Computed values

Task: estimate the MACE-MPA-0 (machine-learned potential) result for ZnO (P4_2/mnm, tetragonal).
Answer: cell volume per atom 13.0 Å³/atom
As measured, ZnO (P63mc) has a volume of 11.90 Å³/atom (293 K, diffraction).

Task: estimate the DFT-PBE result for Sc5Al2N7 (R-3m, rhombohedral) (+3% uniaxial deformation along [11-20]).
Answer: cell volume per atom 10.8 Å³/atom

Q: What does PET-MAD-S 1.6 (machine-learned potential) give for ZrHfN2 (P4/mmm, tetragonal)?
A: The cell volume per atom is 11.9 Å³/atom.

Task: estimate the DFT-PBEsol result for A15 Mo3Sn (Pm-3n).
Answer: cell volume per atom 16.2 Å³/atom

Q: What does PET-OMat-S (machine-learned potential) give for PtCu (P4/mmm, tetragonal) (at a pressure of 12 GPa)?
A: The cell volume per atom is 13.1 Å³/atom.

Q: What does RPBE give for PtCoB2 (I-4m2, tetragonal)?
A: The cell volume per atom is 9.6 Å³/atom.

Q: What does PET-MAD-S 1.6 (machine-learned potential) give for Sr2PbTi3O9 (P4/mmm, tetragonal) (under biaxial strain of -1% in the (001) plane)?
A: The cell volume per atom is 11.8 Å³/atom.

Task: estimate the DFT-r2SCAN result for ZnTe (F-43m, cubic).
Answer: cell volume per atom 28.6 Å³/atom
In the lab, ZnTe (F-43m) shows a volume of 28.22 Å³/atom (diffraction).

Q: What does DFT-PBEsol give for La2TiScO6 (P4/mmm, tetragonal)?
A: The cell volume per atom is 12.5 Å³/atom.

Task: estimate the DFT-r2SCAN result for CdHgZnTe3 (Imm2, orthorhombic).
Answer: cell volume per atom 33.0 Å³/atom

Q: What does PET-OMat-S (machine-learned potential) give for HfV3Si8 (Amm2)?
A: The cell volume per atom is 13.9 Å³/atom.

Q: What does DFT (LDA) give for Ti2ZrMoC4 (C2/m, monoclinic)?
A: The cell volume per atom is 10.4 Å³/atom.

Q: What does DFT-PBEsol give for Hf2RuNi (P4/mmm, tetragonal)?
A: The cell volume per atom is 16.0 Å³/atom.

Task: estimate the PBE+D3(BJ) result for K4PbCS (R3m).
Answer: cell volume per atom 34.9 Å³/atom

Task: estimate the PBE+D3(BJ) result for PNbS4 (P-6m2, hexagonal).
Answer: cell volume per atom 18.0 Å³/atom

Q: What does DFT-PBEsol give for ScAlO3 (Imma)?
A: The cell volume per atom is 9.5 Å³/atom.
Experimentally, ScAlO3 (Pnma) has a volume of 9.30 Å³/atom (diffraction).

Task: estimate the GFN1-xTB (tight binding) result for NbMoS2Se2 (P-6m2, hexagonal) (under biaxial strain of +3% in the (0001) plane).
Answer: cell volume per atom 18.6 Å³/atom

Q: What does PET-OMat-S (machine-learned potential) give for MoVSi2 (Cmmm, orthorhombic)?
A: The cell volume per atom is 13.7 Å³/atom.

Task: estimate the PBE+U result for Na4FeNi2O6 (C2/m).
Answer: cell volume per atom 13.6 Å³/atom

Task: estimate the PET-MAD-S 1.6+D3(BJ) (machine-learned potential) result for In8Te2Se3S3 (P3m1, trigonal) (+1.6% uniaxial deformation along [1-100]).
Answer: cell volume per atom 29.9 Å³/atom

Q: What does r2SCAN+D3(BJ) give for WReS2Se2 (P-6m2, hexagonal) (under biaxial strain of +2.25% in the (0001) plane)?
A: The cell volume per atom is 19.3 Å³/atom.

Q: What does revPBE give for SiSn (R-3m, rhombohedral)?
A: The cell volume per atom is 28.4 Å³/atom.

Q: What does optB88-vdW give for cubic Ag2O (Pn-3m, cubic)?
A: The cell volume per atom is 18.6 Å³/atom.
In the lab, Ag2O (Pn-3m) shows a volume of 17.50 Å³/atom (diffraction).

Task: estimate the PET-MAD-S 1.6 (machine-learned potential) result for K2CuAs (Cmcm, orthorhombic) (at a pressure of 3 GPa).
Answer: cell volume per atom 25.0 Å³/atom